## RhLaSi₃ in I4mm
r²SCAN results
ΔEf: -0.87 eV atom⁻¹

## ordered Sc₀.₅Ga₀.₅N in R3̄m, +1% biaxial strain parallel to (0001)
GGA-PBE results
atomic volume: 10.8 Å^3/atom

## D022 Al₃Ti, +1% [110] uniaxial strain
GGA-PBEsol results
mean ε_trans: -0.106 %

## WMoN2 in P3m1
GGA-PBEsol results
elastic modulus C13: 249.0 GPa
elastic modulus C33: 677.3 GPa
elastic modulus C44: 50.69 GPa
direction-averaged ωp: 5.195 eV
in-plane Drude plasma frequency: 4.566 eV
c-axis unscreened plasma energy: 6.266 eV

## rocksalt BaSe, +1% biaxial strain parallel to (001)
HSE06@PBE results
computed energy gap: 2.72 eV
expt.: unstrained BaSe (NaCl type, Fm-3m): band gap = 3.42 eV (single crystal, 2 K, indirect, X conduction band to Gamma valence band)

## HfZrSi2O8 in I-4m2
PET-MAD-S 1.6+D3(BJ) (machine-learned potential) results
isotropic average of the lattice thermal conductivity tensor at room temperature: 18.31 W/mK
lattice thermal conductivity κ⊥ (normal to c) at room temperature: 16.00 W/mK
κL,c(300 K): 22.93 W/mK
lattice thermal conductivity (κxx + κyy + κzz)/3 at room temperature with one isotope per element: 18.49 W/mK

## Mg₂PI in R3̄m
DFT-LDA results
computed energy gap: 0.75 eV

## antifluorite Li₂S in Fm3̄m, under 1.5 GPa pressure
PBE+D2 results
atomic volume: 15.0 Å^3/atom
expt.: Li2S (Fm-3m) at ambient pressure: volume = 15.62 Å³/atom (diffraction)

## w-AlN, +0.75% [112̄0] uniaxial strain
PBE+D3 results
atomic volume: 10.5 Å^3/atom
expt.: unstrained AlN (P63mc): volume = 10.43 Å³/atom (diffraction)

## PdLuGe in P6₃mc
WC results
density of states N(E) averaged over approximately EF ± 0.2 eV: 0.532 states/eV per atom

## SnCuSc in F4̄3m
WC results
density of states N(E) averaged over approximately EF ± 0.2 eV: 0.174 states/eV per atom
⟨vF⟩: 3.889 10⁵ m/s

## AlB₃N₄ in P4̄3m
GGA-PBE results
Voigt–Reuss–Hill shear modulus: 238.8 GPa
VRH Young's modulus: 568.2 GPa
frequency of the highest optical mode at Γ in the computed cell: 1011 cm^-1
formation energy referenced to the F4̄3m phases of BN and AlN: 297.9 meV per atom
VRH Poisson's ratio: 0.190
Vickers hardness (empirical model): 36.06 GPa